When NbOIBr$_{2}$ (C2) is calculated with TASK, the computed min. direct gap is 1.751 eV. When InAl$_{3}$Se$_{4}$ (P6$_{3}$mc) is calculated with rVV10, the lowest ω$_{opt}$(Γ) (< 0 if imaginary) is 12.37 cm^-1. When LiCaScF$_{6}$ (P$\bar{6}$) is calculated with DFT (PBEsol), the bulk modulus B$_{0}$ is 94 GPa. When LaScInN$_{3}$ (Imm2) (constrained to the YScInN$_{3}$ lattice) is calculated with DFT (PBEsol), the computed min. direct gap is 0.640 eV. When CdZn2Te3 (C2221) is calculated with PBEsol+D3(BJ), the computed band-gap energy is 0.88 eV. We ran r2SCAN meta-GGA on Ge$_{7}$STe$_{6}$ (R$\bar{3}$m) and found that its ΔH$_{f}$ is 0.00 eV/atom. When Pt2IrGe (Fmmm) is calculated with PET-OMat-S (machine-learned potential), the Voigt–Reuss–Hill shear modulus is 21.69 GPa, the VRH-averaged elastic modulus E is 62.99 GPa, the Poisson's ratio from the Hill-averaged bulk and shear moduli is 0.452, the longitudinal sound speed in the polycrystalline material is 3.730 km s⁻¹, the transverse sound velocity v$_{t}$ of the polycrystalline aggregate is 1.104 km s⁻¹ and the Θ$_{D}$ (elastic) is 151.0 K. When Pb6SeSTe4 (C2/m) is calculated with DFT-LDA, the atomic volume is 29.8 Å³ per atom. We ran r2SCAN meta-GGA on BaLuTe$_{2}$ (R$\bar{3}$m) and found that its DOS within ~0.2 eV of E$_{F}$ is 0.437 states/eV per atom, its ⟨v$_{F}$⟩ is 5.962 10⁵ m/s, its orientationally averaged unscreened plasma frequency is 3.905 eV, its unscreened plasma energy in the basal plane is 4.038 eV, its unscreened plasma frequency along c is 3.623 eV and its orientation-averaged ρλ product is 22.21 10⁻¹⁶ Ω m². We ran HSE12s on Nb$_{5}$Mo$_{3}$ (P4/mmm) (external pressure of 1.5 GPa) and found that its computed band-gap energy is 0.00 eV. When spinel MgV$_{2}$O$_{4}$ (-0.8% [001] uniaxial strain) is calculated with r2SCAN meta-GGA (remark: not the ground state), the atomic volume is 10.5 Å³ per atom. Experiment gives unstrained MgV2O4 (Fd-3m) a volume of 10.66 Å³/atom (diffraction). When KGaGeS$_{4}$ (I$\bar{4}$) is calculated with vdW-DF2, the atomic volume is 27.8 Å³ per atom. When InGaPSb (R3m) (+3.6% [0001] uniaxial strain) is calculated with r2SCAN+rVV10, the DOS within ~0.2 eV of E$_{F}$ is 0.077 states/eV per atom, the strain energy per atom is 11.47 meV per atom and the axial stress under uniaxial loading (tensile positive) is 3.690 GPa. When Sr$_{2}$CrNbO$_{6}$ (C2/m) is calculated with r2SCAN meta-GGA (remark: not the ground state), the lowest ω$_{opt}$(Γ) (< 0 if imaginary) is 31.82 cm^-1. When Hf$_{3}$ZrPd$_{2}$ (P4mm) is calculated with HSE03, the DOS within ~0.4 eV of E$_{F}$ is 0.590 states/eV per atom. When AgPdO$_{2}$ (Pmmm) is calculated with rMS-RPBEl, the DOS within ~0.2 eV of E$_{F}$ is 0.404 states/eV per atom and the ⟨v$_{F}$⟩ is 3.374 10⁵ m/s. We ran DFT (PBEsol) on Ni$_{2}$B (dinickel boride) (I4/mcm) (external pressure of 4.5 GPa) and found that its DOS within ~0.2 eV of E$_{F}$ is 0.597 states/eV per atom. We ran MACE-MPA-0 (machine-learned potential) on CsKSbH (P3m1) and found that its atomic volume is 37.8 Å³ per atom. We ran optB88-vdW on HfNb3 (P4/mmm) and found that its DOS within ~0.2 eV of E$_{F}$ is 1.710 states/eV per atom and its ⟨v$_{F}$⟩ is 4.212 10⁵ m/s. We ran EAM (force field) on CoPd (P4/mmm) and found that its lowest ω$_{opt}$(Γ) (< 0 if imaginary) is 178.7 cm^-1. We ran HSE06 hybrid DFT on SrIrRhB$_{2}$ (I$\bar{4}$m2) and found that its DOS within ~0.2 eV of E$_{F}$ is 0.052 states/eV per atom. We ran r2SCAN+D3(BJ) on V$_{2}$TiWS$_{8}$ (Pmm2) (remark: without LO-TO splitting) and found that its maximum zone-center phonon frequency (no LO-TO splitting) is 431 cm^-1. We ran DFT (PBEsol) on Ge$_{3}$Si$_{7}$ (R3m) and found that its ΔH$_{f}$ is 0.01 eV/atom. We ran RPA@r2SCAN on B$_{4}$N$_{3}$P (Cm) and found that its ΔH$_{f}$ is -0.65 eV/atom.